Ca2Mg5Si8O22F2 (C2/m): calculated and measured properties

Density. Calculations give 3.01 g/cm³ with r2SCAN meta-GGA. In the lab it is 3.018 g/cm³ (fluor-tremolite, X-ray) and 3.019 g/cm³ (fluor-tremolite, 293 K).

Volume. Calculations give 11.55 Å³/atom with r2SCAN meta-GGA. In the lab it is 11.51 Å³/atom (diffraction).